First-principles data

Co3Ga3O8 (cobalt gallium oxide) (space group R-3m)
functional: HSE06
calculated min. direct gap: 1.21 eV

ordered LiVSe0.5S1.5 (space group Pmc21)
functional: HSE06
calculated min. direct gap: 1.44 eV
calculated band gap in the presence of spin-orbit coupling: 1.40 eV

ordered Hf0.25Ti0.75O2 (space group Cm)
functional: HSE06+D3
calculated min. direct gap: 4.24 eV
theoretical density: 5.29 g/cm^3
signed distance to the hull of all other phases (positive above): 40 meV atom⁻¹

ordered Rb0.5Na0.5AlTe2 (space group P4/mcc)
functional: HSE06
calculated min. direct gap: 2.28 eV

Y2Ti2O7 (yttrium titanium oxide) (space group P21)
functional: r²SCAN
calculated min. direct gap: 3.54 eV

YGe2Si6O (space group R-3m)
functional: HSE06
calculated min. direct gap: 1.89 eV

FeBeGe (iron beryllium germanide) (space group I4mm)
functional: PBEsol
calculated min. direct gap: 0.69 eV

La3Ge6N11 (space group P4bm)
functional: r²SCAN
calculated min. direct gap: 3.44 eV

HgS (mercury sulfide) (space group Pnma)
functional: HSE06
calculated min. direct gap: 1.05 eV
measured: HgS (cinnabar (alpha), P3121): band gap = 2.1 eV (direct)

Nd2SmGa5O12 (neodymium samarium gallium oxide) (space group I41/acd)
functional: HSE06
remark: 4f levels left out
calculated min. direct gap: 4.99 eV

RbTlSe (rubidium thallium selenide) (space group R3m)
functional: r²SCAN+rVV10
calculated min. direct gap: 1.88 eV

Na2AuAs (space group Cmcm)
functional: HSE06
calculated min. direct gap: 0.82 eV

c-BP
functional: HSE06
calculated min. direct gap: 4.34 eV
measured: BP (F-43m): smallest direct gap = 4.25 eV (film, photo- and electroreflectance)

Si6AsH3 (space group Cmc21)
functional: HSEsol
calculated min. direct gap: 1.64 eV
calculated band gap in the presence of spin-orbit coupling: 1.52 eV
theoretical density: 2.44 g/cm^3
signed distance to the hull of all other phases (positive above): 90 meV atom⁻¹

CdBe2Te3 (cadmium beryllium telluride) (space group Cmc21)
functional: HSE06
calculated min. direct gap: 2.84 eV

ScNb3O6 (scandium niobium oxide) (space group P-62m)
functional: r²SCANh
calculated min. direct gap: 2.02 eV
calculated band gap in the presence of spin-orbit coupling: 1.46 eV
theoretical density: 5.85 g/cm^3
signed distance to the hull of all other phases (positive above): 21 meV atom⁻¹